Simulation summary

Q: What does PBE give for the ScCoTe(110) surface in F-43m (6.4 Å film) (remark: doubtful: the gap is so narrow that the bands may be crossed or inverted)?
A: The calculated smallest direct gap is 0.029 eV.

Task: estimate the RPBE+D3(BJ) result for a nanosheet of BiInSe3 in R3m (3 layers).
Answer: calculated smallest direct gap 0.898 eV

Task: estimate the r2SCAN+D3(BJ) result for the (11-20) surface of InAlPSb in P3m1 (6.4 Å film).
Answer: calculated smallest direct gap 0.881 eV

Task: estimate the HSE06 result for a nanosheet of 2H-WSSe in P63mc (2 layers).
Answer: calculated smallest direct gap 1.628 eV
In experiments on WSSe (alloy, P63/mmc), the optical gap is 1.77 eV (1 layer, micro-photoluminescence peak).

Task: estimate the HSE06@PBE result for CdZnTe2 in I-42d.
Answer: calculated smallest direct gap 1.763 eV

Q: What does HSE06 give for the CsNC(010) surface in Amm2 (11.5 Å film)?
A: The calculated smallest direct gap is 6.335 eV.

Task: estimate the PBE0@PBE result for MgO in Fm-3m.
Answer: calculated smallest direct gap 6.915 eV
Experimentally, it has a band gap of 7.8 eV (rock-salt, approximate).

Task: estimate the HSE06@PBE result for the β-SiC(110) surface (9.2 Å film, hydrogen-capped).
Answer: calculated smallest direct gap 2.976 eV
When bulk SiC (3C, F-43m) is measured, the smallest direct gap is 6.0 eV (298 K).

Q: What does PW91 give for the MgZnTe2(100) surface in Pmn21 (8.9 Å film)?
A: The calculated smallest direct gap is 2.437 eV.

Q: What does HSE06@PBE give for a nanosheet of HfSn3S8 in P-3m1 (3 layers)?
A: The calculated smallest direct gap is 1.845 eV.

Task: estimate the PBEsol+D3(BJ) result for a nanosheet of In3Ga3S2Se4 in Cm (2 layers).
Answer: calculated smallest direct gap 1.224 eV

Q: What does HSE06@PBE give for the (0001) surface of α-quartz GeO2 in P3221 (5.6 Å film)?
A: The calculated smallest direct gap is 4.012 eV.
Experiment gives bulk GeO2 (hexagonal, quartz type, P3121) a band gap of 6.6 eV.